When Li8TiSnO8 [Amm2] is calculated with LDA+U (remark: doubtful), the hole mass (harmonic mean over directions) is 1.971 m_e.

When Ge9C [I-4] is calculated with AM05, the volume is 20.4 Å³/atom.

When Cu2Cr3SbSe8 [#166] (magnetic configuration: parallel) is calculated with r²SCAN, the theoretical band gap is 0.00 eV.

We ran HSE on Na2O (sodium oxide) [#227] and found that its theoretical band gap is 2.29 eV.

When Cu4Si [#87] is calculated with HSE, the energy of formation is -0.05 eV/atom.

When CrCoPt2 [#123] (+1.5% (001) biaxial strain) is calculated with GGA-PBEsol (remark: doubtful), the volume is 13.4 Å³/atom. Measurements on unstrained CrCoPt2 (P4/mmm) find a volume of 13.66 Å³/atom (diffraction).

When NaTiSe4 [P21/c] (+2% biaxial strain in the (010) plane) is calculated with DFT-LDA, the volume is 23.3 Å³/atom. Measurements on unstrained NaTiSe4 (P21/c) find a volume of 23.86 Å³/atom (diffraction).

We ran PET-OMAD-S (machine-learned potential) on CoPdS3 [R3c] and found that its shear modulus (Hill average) is 49.52 GPa, its Young's modulus (Hill average) is 132.3 GPa, its elastic constant C11 is 213.0 GPa, its elastic constant C12 is 110.7 GPa, its elastic constant C13 is 106.7 GPa and its elastic constant C33 is 154.5 GPa.

We ran PET-MAD-S 1.6 (machine-learned potential) on InAl3SbAs3 [P3m1] (+2% biaxial strain in the (0001) plane) and found that its volume is 26.6 Å³/atom.

When Sr4SbAsBr2 [I-4m2] is calculated with GGA-PBEsol, the shear modulus (Hill average) is 18.48 GPa, the Young's modulus (Hill average) is 45.77 GPa, the elastic constant C11 is 83.21 GPa, the elastic constant C12 is 13.04 GPa and the elastic constant C13 is 11.59 GPa.

When RePd5 [#65] (-1.2% (001) biaxial strain) is calculated with GGA-PBEsol, the density of states within about 0.2 eV of the Fermi level is 0.934 states/eV per atom, the energy relative to the unstrained cell is 4.307 meV/atom and the mean in-plane stress, positive in tension is -3.995 GPa.

When Ta5Ni [Cmmm] is calculated with TASK, the density of states within about 0.2 eV of the Fermi level is 0.888 states/eV per atom.